Simulation summary

1. C₆H₁₁F₆N₂P (P2₁/c), under an applied pressure of 2 GPa: rVV10 (remark: without LO-TO splitting) maximum zone-center phonon frequency (no LO-TO splitting) 3264 cm^-1
2. Zr₂WHfSi₄ (Pmm2): DFT-PBEsol (remark: without LO-TO splitting) maximum zone-center phonon frequency (no LO-TO splitting) 387 cm^-1
3. NaAs3O4Br2 (Amm2): MACE-MPA-0 (machine-learned potential) (remark: without LO-TO splitting) maximum zone-center phonon frequency (no LO-TO splitting) 595 cm^-1
4. C12H16Cl4N2O6Pt (P-1), at 4 GPa: r2SCAN+D3(BJ) (remark: without LO-TO splitting) maximum zone-center phonon frequency (no LO-TO splitting) 3672 cm^-1
5. Pb2Sn3O8 (C2/m): DFT-PBEsol (remark: without LO-TO splitting) maximum zone-center phonon frequency (no LO-TO splitting) 582 cm^-1
6. La₄SbP₂S (P2/m): PET-OMAD-S (machine-learned potential) (remark: without LO-TO splitting) maximum zone-center phonon frequency (no LO-TO splitting) 242 cm^-1
7. rhombohedral As, -1.2% (0001) biaxial strain: DFT (LDA) (remark: without LO-TO splitting) maximum zone-center phonon frequency (no LO-TO splitting) 237 cm^-1 [measured: As (R-3m): highest zone-centre phonon = 256 cm⁻¹ (at room temperature, by Raman spectroscopy, on a single crystal)]
8. ZrPtCoSi₂ (F222): PET-OMat-S (machine-learned potential) (remark: without LO-TO splitting) maximum zone-center phonon frequency (no LO-TO splitting) 511 cm^-1
9. Cd4S2SeTe (P3m1), -3% uniaxial strain along [0001], other dimensions held: DFT-r2SCAN (remark: without LO-TO splitting) maximum zone-center phonon frequency (no LO-TO splitting) 297 cm^-1
10. SnCdAg₂Se₃Te (Cm): N12 (remark: without LO-TO splitting) maximum zone-center phonon frequency (no LO-TO splitting) 217 cm^-1
11. CoCr₂Ge (P4/mmm): DFT-PBEsol (remark: without LO-TO splitting) maximum zone-center phonon frequency (no LO-TO splitting) 305 cm^-1
12. Zr₃CdO (Cmcm): PET-MAD-S 1.6 (machine-learned potential) (remark: without LO-TO splitting) maximum zone-center phonon frequency (no LO-TO splitting) 424 cm^-1
13. ScYSb (P4/nmm): DFT-PBEsol (remark: without LO-TO splitting) maximum zone-center phonon frequency (no LO-TO splitting) 256 cm^-1
14. CrTa₂Si₂C₅ (P3m1): PET-OMat-S (machine-learned potential) (remark: without LO-TO splitting) maximum zone-center phonon frequency (no LO-TO splitting) 769 cm^-1
15. TiBi2RuO6 (R3): MACE-MPA-0 (machine-learned potential) (remark: without LO-TO splitting) maximum zone-center phonon frequency (no LO-TO splitting) 577 cm^-1
16. 21H-SiC (P3m1): DFT-r2SCAN (remark: without LO-TO splitting) maximum zone-center phonon frequency (no LO-TO splitting) 973 cm^-1 [measured: SiC (3C (zinc blende), F-43m): highest zone-centre phonon = 797.5 cm⁻¹ (292 K, FTIR reflectance)]